DFT results

Crystal	Symmetry	Case	Method	Remark	Result	experimental value
Si2 Ta1	No. 139	-	PET-OMAD-S (machine-learned potential)	-	polycrystalline shear modulus in the Voigt-Reuss-Hill approximation 105.3 GPa; VRH-averaged elastic modulus E 262.6 GPa; elastic modulus C11 238.9 GPa; elastic modulus C12 142.5 GPa; elastic modulus C13 116.1 GPa; elastic modulus C33 339.8 GPa	Si2 Ta1 (P6222): Young's modulus = 357 GPa; Si2 Ta1 (P6422): shear modulus = 151 GPa (295 K, resonant ultrasound spectroscopy)
TaNb6P7	R-3m	-	PET-MAD-S 1.6 (machine-learned potential)	-	polycrystalline shear modulus in the Voigt-Reuss-Hill approximation 57.03 GPa; VRH-averaged elastic modulus E 151.2 GPa; elastic modulus C11 225.6 GPa; elastic modulus C12 99.95 GPa; elastic modulus C13 112.6 GPa; elastic modulus C33 197.7 GPa	-
C1 Ga2 S1	No. 156	-	PET-OMAD-S (machine-learned potential)	-	polycrystalline shear modulus in the Voigt-Reuss-Hill approximation 55.66 GPa; VRH-averaged elastic modulus E 138.3 GPa; elastic modulus C11 210.2 GPa; elastic modulus C12 62.40 GPa; elastic modulus C13 30.11 GPa; elastic modulus C33 155.8 GPa	-
In1 O7 Sc1 Si2	No. 5	-	SevenNet-l3i5 (machine-learned potential)	-	polycrystalline shear modulus in the Voigt-Reuss-Hill approximation 63.93 GPa; VRH-averaged elastic modulus E 168.3 GPa	-
Ni2 O5 Sr3	No. 71	-	rigid-ion Morse (force field)	doubtful: it relaxed to a cell whose proportions differ from the given one's by over 8%	polycrystalline shear modulus in the Voigt-Reuss-Hill approximation 46.08 GPa; VRH-averaged elastic modulus E 118.0 GPa	-
Ag1 Bi1 Cl1 P1	No. 31	-	PET-MAD-S 1.6 (machine-learned potential)	doubtful: it relaxed to a cell whose proportions differ from the given one's by over 8%	polycrystalline shear modulus in the Voigt-Reuss-Hill approximation 10.72 GPa; VRH-averaged elastic modulus E 28.40 GPa; isotropic Poisson ratio (VRH) 0.324; polycrystalline longitudinal sound velocity 2.534 km/s; transverse elastic wave velocity in the polycrystal 1.293 km/s; Debye temperature ΘD from the average sound velocity 147.9 K	-
In2Ga3AsN6	P3m1	-	PET-OMAD-S (machine-learned potential)	-	polycrystalline shear modulus in the Voigt-Reuss-Hill approximation 45.12 GPa; VRH-averaged elastic modulus E 122.4 GPa; elastic modulus C11 200.3 GPa; elastic modulus C12 141.7 GPa; elastic modulus C13 85.28 GPa; elastic modulus C33 250.9 GPa	-
In2GaPSb2	P3m1	-	PBE	-	polycrystalline shear modulus in the Voigt-Reuss-Hill approximation 24.40 GPa; VRH-averaged elastic modulus E 61.98 GPa; elastic modulus C11 79.89 GPa; elastic modulus C12 29.03 GPa; elastic modulus C13 23.90 GPa; elastic modulus C33 90.64 GPa	-
ordered GeSe0.75S0.25	No. 221	-	PBE	-	polycrystalline shear modulus in the Voigt-Reuss-Hill approximation 45.52 GPa; VRH-averaged elastic modulus E 108.6 GPa; elastic modulus C11 160.9 GPa; elastic modulus C12 8.09 GPa; elastic modulus C44 31.73 GPa; isotropic Poisson ratio (VRH) 0.193	-
As2 Ga3 Sb1	No. 156	-	PBE	-	polycrystalline shear modulus in the Voigt-Reuss-Hill approximation 32.78 GPa; VRH-averaged elastic modulus E 81.60 GPa; elastic modulus C11 99.17 GPa; elastic modulus C12 34.01 GPa; elastic modulus C13 24.82 GPa; elastic modulus C33 114.1 GPa	-
Hg1 S2 Se2 Zn3	No. 156	-	PET-OMAD-S (machine-learned potential)	-	polycrystalline shear modulus in the Voigt-Reuss-Hill approximation 25.11 GPa; VRH-averaged elastic modulus E 66.56 GPa; elastic modulus C11 93.28 GPa; elastic modulus C12 48.09 GPa; elastic modulus C13 41.72 GPa; elastic modulus C33 124.5 GPa	-
As1 Cl5 Mg4	No. 189	-	SevenNet-l3i5 (machine-learned potential)	-	polycrystalline shear modulus in the Voigt-Reuss-Hill approximation 12.23 GPa; VRH-averaged elastic modulus E 33.07 GPa; elastic modulus C11 49.39 GPa; elastic modulus C12 39.14 GPa; elastic modulus C13 18.35 GPa; elastic modulus C33 85.57 GPa	-
Ba1 O6 Sn1 Sr1 Ti1	No. 82	-	SevenNet-l3i5 (machine-learned potential)	-	polycrystalline shear modulus in the Voigt-Reuss-Hill approximation 80.45 GPa; VRH-averaged elastic modulus E 205.0 GPa; elastic modulus C11 264.7 GPa; elastic modulus C12 76.70 GPa; elastic modulus C13 104.2 GPa; elastic modulus C33 260.6 GPa	-
ordered In0.5Ga0.5N	No. 156	-	PBEsol	-	polycrystalline shear modulus in the Voigt-Reuss-Hill approximation 71.25 GPa; VRH-averaged elastic modulus E 185.1 GPa; elastic modulus C11 248.0 GPa; elastic modulus C12 105.7 GPa; elastic modulus C13 91.76 GPa	-
C1 Hf2 N4 Nb3	No. 8	-	PET-MAD-S 1.6 (machine-learned potential)	-	polycrystalline shear modulus in the Voigt-Reuss-Hill approximation 136.7 GPa; VRH-averaged elastic modulus E 344.9 GPa; isotropic Poisson ratio (VRH) 0.261; polycrystalline longitudinal sound velocity 6.422 km/s; transverse elastic wave velocity in the polycrystal 3.651 km/s; Debye temperature ΘD from the average sound velocity 537.0 K	-
Cd2 Mg1 O4 Zn1	No. 6	-	MACE-MPA-0 (machine-learned potential)	-	polycrystalline shear modulus in the Voigt-Reuss-Hill approximation 27.99 GPa; VRH-averaged elastic modulus E 76.59 GPa	-
C2 Si1 Ta1	No. 156	P3m1 ordering, 38% unlike pairs	PET-OMAD-S (machine-learned potential)	-	polycrystalline shear modulus in the Voigt-Reuss-Hill approximation 87.68 GPa; VRH-averaged elastic modulus E 229.9 GPa; elastic modulus C11 357.5 GPa; elastic modulus C12 106.2 GPa; elastic modulus C13 134.1 GPa; elastic modulus C33 366.0 GPa	-
wurtzite GaAs	No. 186	-	PBEsol	-	polycrystalline shear modulus in the Voigt-Reuss-Hill approximation 41.03 GPa; VRH-averaged elastic modulus E 103.2 GPa; elastic modulus C11 131.3 GPa; elastic modulus C12 47.24 GPa; elastic modulus C13 31.94 GPa	GaAs (F-43m): shear modulus = 46.6 GPa, Young's modulus = 119 GPa (single crystal)
hexagonal diamond Sn	No. 194	-	PET-OMat-S (machine-learned potential)	-	polycrystalline shear modulus in the Voigt-Reuss-Hill approximation 20.99 GPa; VRH-averaged elastic modulus E 52.95 GPa; elastic modulus C11 67.71 GPa; elastic modulus C12 27.91 GPa; elastic modulus C13 16.49 GPa; elastic modulus C33 75.68 GPa	Sn (β (tetragonal), I41/amd): shear modulus = 20.6 GPa; Sn (β, I41/amd): Young's modulus = 49.9 GPa (293 K)
Zn2SeTe	P3m1	-	Stillinger-Weber (force field)	-	polycrystalline shear modulus in the Voigt-Reuss-Hill approximation 32.72 GPa; VRH-averaged elastic modulus E 86.15 GPa; elastic modulus C11 132.3 GPa; elastic modulus C12 63.27 GPa; elastic modulus C13 49.14 GPa; elastic modulus C33 118.8 GPa	-
Hf1 O6 Sn1 Zn2	No. 146	-	PBE	-	polycrystalline shear modulus in the Voigt-Reuss-Hill approximation 75.32 GPa; VRH-averaged elastic modulus E 187.7 GPa; elastic modulus C11 254.9 GPa; elastic modulus C12 92.59 GPa; elastic modulus C13 63.72 GPa	-
Rb2Ca2AsSb	P4mm	-	PBEsol	-	polycrystalline shear modulus in the Voigt-Reuss-Hill approximation 10.74 GPa; VRH-averaged elastic modulus E 27.43 GPa; elastic modulus C11 42.60 GPa; elastic modulus C12 4.93 GPa; elastic modulus C13 14.21 GPa	-
Cu1 Ge2 Ni1	No. 58	-	PET-OMat-S (machine-learned potential)	-	polycrystalline shear modulus in the Voigt-Reuss-Hill approximation 27.80 GPa; VRH-averaged elastic modulus E 77.37 GPa	-
ordered Ga0.5Al0.5P	No. 156	-	PET-MAD-S 1.6 (machine-learned potential)	-	polycrystalline shear modulus in the Voigt-Reuss-Hill approximation 48.98 GPa; VRH-averaged elastic modulus E 122.2 GPa; elastic modulus C11 151.7 GPa; elastic modulus C12 52.72 GPa; elastic modulus C13 34.89 GPa; elastic modulus C33 178.7 GPa	-
Cd1 N2 V1	No. 166	-	MACE-MPA-0 (machine-learned potential)	-	polycrystalline shear modulus in the Voigt-Reuss-Hill approximation 45.54 GPa; VRH-averaged elastic modulus E 125.7 GPa; elastic modulus C11 262.2 GPa; elastic modulus C12 113.7 GPa; elastic modulus C13 137.0 GPa; elastic modulus C33 266.2 GPa	-
Fe1 Ru1 Te4	No. 10	-	MACE-MPA-0 (machine-learned potential)	-	polycrystalline shear modulus in the Voigt-Reuss-Hill approximation 64.94 GPa; VRH-averaged elastic modulus E 157.7 GPa; isotropic Poisson ratio (VRH) 0.214; polycrystalline longitudinal sound velocity 4.659 km/s; transverse elastic wave velocity in the polycrystal 2.811 km/s; Debye temperature ΘD from the average sound velocity 327.9 K	-
As2 In3 P1	No. 119	-	GFN1-xTB (tight binding)	-	polycrystalline shear modulus in the Voigt-Reuss-Hill approximation 16.88 GPa; VRH-averaged elastic modulus E 46.10 GPa; elastic modulus C11 84.17 GPa; elastic modulus C12 37.79 GPa; elastic modulus C13 49.67 GPa; elastic modulus C33 72.98 GPa	-
Cs2 Hg1 Se1	No. 225	in the Cs2HgTe lattice	PET-OMAD-S+D3(BJ) (machine-learned potential)	-	polycrystalline shear modulus in the Voigt-Reuss-Hill approximation 7.25 GPa; VRH-averaged elastic modulus E 17.86 GPa; elastic modulus C11 16.90 GPa; elastic modulus C12 8.23 GPa; elastic modulus C44 10.21 GPa; isotropic Poisson ratio (VRH) 0.232	-
InGaO3	R32	-	r2SCAN	-	polycrystalline shear modulus in the Voigt-Reuss-Hill approximation 81.18 GPa; VRH-averaged elastic modulus E 214.8 GPa; elastic modulus C11 345.8 GPa; elastic modulus C12 175.6 GPa; elastic modulus C13 128.5 GPa	-
BCT-ZnO	-	-	MACE-MPA-0+D3(BJ) (machine-learned potential)	-	polycrystalline shear modulus in the Voigt-Reuss-Hill approximation 25.23 GPa; VRH-averaged elastic modulus E 70.63 GPa; energy difference ΔE with respect to the zincblende phase 36.38 meV per atom	ZnO (P63mc): shear modulus = 45.6 GPa (ceramic, pore-free); ZnO (wurtzite, P63mc): Young's modulus = 126 GPa (Voigt average from measured single-crystal stiffnesses)
Ga2 In4 P3 Sb3	No. 8	-	MACE-MPA-0+D3(BJ) (machine-learned potential)	-	polycrystalline shear modulus in the Voigt-Reuss-Hill approximation 23.33 GPa; VRH-averaged elastic modulus E 61.62 GPa; isotropic Poisson ratio (VRH) 0.321; Vickers hardness HV from an empirical formula 3.523 GPa; polycrystalline longitudinal sound velocity 4.096 km/s; transverse elastic wave velocity in the polycrystal 2.105 km/s	-
In1 La1 O1 Te1	No. 160	-	MACE-MPA-0 (machine-learned potential)	-	polycrystalline shear modulus in the Voigt-Reuss-Hill approximation 19.28 GPa; VRH-averaged elastic modulus E 51.64 GPa; elastic modulus C11 101.1 GPa; elastic modulus C12 59.12 GPa; elastic modulus C13 24.83 GPa; elastic modulus C33 77.60 GPa	-